Simulation summary

Formula; Symmetry; Case; Theory; Remark; Result; measured
ZrFeRhGa; F-43m, No. 216; -; HSEsol; -; bulk modulus B_0 209 GPa; -
Ni2SiO4 spinel; -; -; DD-r2SCANH; -; calculated electronic band gap 4.92 eV; -
Al4GeO8; C2/m, No. 12; under uniaxial strain of +2% in the [100] direction; r2SCAN meta-GGA; -; volume 10.0 Å³ per atom; -
AgPbCl3; Pm, No. 6; -; r2SCAN meta-GGA; -; "a-axis length 5.645 angstrom; b-axis lattice constant 4.335 angstrom; unit-cell parameter c 6.934 angstrom; crystallographic density D_x 4.300 g cm⁻³; mean distance to the closest neighbouring atom 2.662 angstrom; β (conventional cell) 106.4 °"; -
Al2O3; P63/mmc, No. 194; -; DFT (PBEsol); without LO-TO splitting; highest optical phonon frequency at Γ 841 1/cm; Al2O3 (corundum, R-3c): highest zone-centre phonon 751 cm⁻¹ (ceramic, Raman backscattering)
GaBr2I; C2/m, No. 12; pressure: 1 GPa; rVV10; without LO-TO splitting; highest optical phonon frequency at Γ 290 1/cm; -
WTaS2Se2; P-6m2, No. 187; -; HSE06+D3(BJ); without LO-TO splitting; highest optical phonon frequency at Γ 441 1/cm; -
Ti3NbAl4; C2, No. 5; -; DFT (PBEsol); -; volume 16.1 Å³ per atom; -
CaMg2Ag2; I4/mmm, No. 139; -1% (100) biaxial strain; DFT (PBEsol); doubtful: the k-mesh, or the interpolation on it, may be too coarse; "E_strained − E_unstrained 1.058 meV per atom; avg. in-plane stress (+ = tension) -0.622 GPa"; -
MnGa2; P6/mmm; -; PBEsol+DMFT; -; "long-time d-shell moment in the paramagnet (maximum over sites) 3.393 μB; largest equal-time local magnetic moment of any d shell 3.566 μB"; -
AgCd2AlS4; I-42m; -; PET-MAD-S 1.6 (machine-learned potential); -; volume 23.2 Å³ per atom; -
Na2LaBiTe4; P2/m; -; OFR2; -; volume 32.7 Å³ per atom; -